tetragonal ScHfCN (P4/nmm, #129) by r²SCAN -> mean atomic volume 12.0 Å³/atom
CaNb2O4 (Pbcn) by r²SCAN -> net spin moment 0.00 μ_B/atom
orthorhombic K2AlNbO5 (Ima2, #46), nonmagnetic calculation by r²SCAN -> ΔH_f -2.73 eV per atom
monoclinic Sr2HfZrO6 (P21/c, #14) by r²SCAN -> ε_s 32.1
Sr8Ca7AuO16 (P-1) by r²SCAN0 -> mean atomic volume 15.4 Å³/atom
cubic ScMnCo2 (Fm-3m, #225) by r²SCAN -> ΔH_f -0.19 eV per atom
Al2SbTe (P-3m1) by r²SCAN+rVV10 -> modulus of rigidity 19 GPa, Young's modulus E 48 GPa
hexagonal BeCN2 (P63cm, #185) by r²SCAN -> ΔH_f -0.60 eV per atom
rhombohedral ordered Mg0.5Zn0.5O (R-3m, #166) by r²SCAN+rVV10 -> ΔH_f -2.31 eV per atom
orthorhombic LiNiBi (101) (Pnma, #62) by r²SCAN (remark: on (101), next to Ni) -> E_TS for H2 dissociation in r2SCAN -0.22 eV, adsorption energy ΔE_ads of H2 dissociated into neighboring fragments, calculated with r2SCAN -0.43 eV
Sc2GeO5 (Pnma) by HSE06 -> ΔH_f -2.94 eV per atom
rhombohedral ScHf4N5 (R-3m, #166) by r²SCAN -> modulus of rigidity 171 GPa, Young's modulus E 423 GPa
Al2Mo3O12 (Pbcn) by HSE06 -> theoretical min. direct gap 5.32 eV, theoretical E_g (with SOC) 5.27 eV
VW2C3 (P63/mmc) by r²SCAN -> mean atomic volume 9.9 Å³/atom
antifluorite Rb2O by r²SCAN -> mean atomic volume 25.6 Å³/atom [measured: volume 25.52 Å³/atom (diffraction)]
trigonal Co3PtCu2 (P-3m1, #164) by r²SCAN -> mean atomic volume 11.9 Å³/atom